First-principles data

- tetragonal Ti2Ca3O7 (I4/mmm): PBEsol (remark: without LO-TO splitting) highest Γ-point phonon frequency 746 1/cm
- tetragonal Pb2AcAgSe4 (I4/mmm): PBEsol (remark: without LO-TO splitting) highest Γ-point phonon frequency 163 1/cm
- Ag2HgGeTe4 (I-4), +1.5% biaxial strain in the (001) plane: MACE-MPA-0 (machine-learned potential) (remark: without LO-TO splitting) highest Γ-point phonon frequency 172 1/cm
- tetragonal AlGaSc3N5 (I4mm): r2SCAN (remark: without LO-TO splitting) highest Γ-point phonon frequency 784 1/cm
- NbRu2Al (Fm-3m): LDA (remark: without LO-TO splitting) highest Γ-point phonon frequency 310 1/cm
- tetragonal In3Fe (P42/mnm): HSE06 (remark: doubtful: a missing or small moment may come from starting with too little spin, or none; without LO-TO splitting) highest Γ-point phonon frequency 266 1/cm
- orthorhombic Cu2GeS2Te (Imm2), +2% [010] uniaxial strain: PBEsol+D3(BJ) (remark: without LO-TO splitting) highest Γ-point phonon frequency 373 1/cm
- brookite TiO2 (Pbca): r2SCAN (remark: without LO-TO splitting) highest Γ-point phonon frequency 861 1/cm; vs observed: TiO2 (rutile, P42/mnm): highest zone-centre phonon = 826 cm⁻¹ (Raman)